Computed values

* (010)-oriented BaZn2As2 surface in Pnma, d_slab = 8.4 Å: hybrid DFT (HSE06) computed bandgap energy 1.47 eV; vs observed: bulk BaZn2As2 (tetragonal ThCr2Si2-type (beta), I4/mmm): band gap = 0.23 eV (ceramic, four-probe dc conductivity)
* rucklidgeite (PbBi2Te4) in R-3m, 2D form, 1L: rVV10 E_vac − E_VBM 5.52 eV
* (010)-oriented SiGe surface in Cm, H-terminated 3.9 Å slab: DFT (PBEsol) z_max − z_min of the non-H nuclei in the slab 1.942 Å, smallest separation between two non-hydrogen atoms 2.340 Å
* rock-salt ZrC in Fm-3m, Y substituting for Zr, 1 in 16: DFT (PBEsol) a-axis length 4.682 Å, mean dopant–neighbour distance over the 6 closest atoms 2.401 Å, per-atom volume change ΔV/V0 1.187 %